With PET-MAD-S 1.6 (machine-learned potential), we obtain for Zr2CN (space group C2/m) ((001) plane strained biaxially by +3.6%) a V/N of 13.3 Å³/atom.
With Tersoff (force field), we obtain for wurtzite Si0.5Ge0.5 ((0001) plane strained biaxially by +4.5%) a V/N of 22.8 Å³/atom.
With MACE-MPA-0+D3(BJ) (machine-learned potential), we obtain for Sc2InGaS6 (space group P-3m1) a V/N of 22.0 Å³/atom.
Calculations on CaCu5-type YCu5 ((0001) plane strained biaxially by -0.5%) with optB88-vdW yield a V/N of 14.5 Å³/atom. Experimentally, unstrained YCu5 (P6/mmm) has a volume of 14.81 Å³/atom (diffraction).
Calculations on PtNiGe (space group Pm) with DFT-PBEsol yield a V/N of 13.6 Å³/atom.
Calculations on La2AgPb (space group P4/mmm) (pressurized to 6 GPa) with DFT-PBE yield a V/N of 27.1 Å³/atom.
Calculations on hafnium silicate (HfSiO4) (space group P2) with MACE-MPA-0 (machine-learned potential) yield a V/N of 16.9 Å³/atom. In the lab, HfSiO4 (I41/amd) shows a volume of 10.73 Å³/atom (diffraction).
Calculations on wurtzite CdS (space group P63mc) with DFT (LDA) yield a V/N of 24.4 Å³/atom. In the lab, it shows a volume of 25.12 Å³/atom (diffraction).
Calculations on lanthanum hexaboride (LaB6) (space group Pm-3m) with PET-OMat-S (machine-learned potential) yield a V/N of 10.2 Å³/atom. When it is measured, the volume is 10.26 Å³/atom (diffraction).
With DFT-PBEsol, we obtain for Zr3Si3N8 (space group P-6) a V/N of 13.5 Å³/atom.
With PBE+D3, we obtain for cesium fluorosilicate (Cs2SiF6) (space group Fm-3m) a V/N of 19.5 Å³/atom. As measured, it has a volume of 19.52 Å³/atom (diffraction).
Calculations on ZrNb5N6 (space group Cmmm) (at 6 GPa) with DFT-r2SCAN yield a V/N of 10.8 Å³/atom.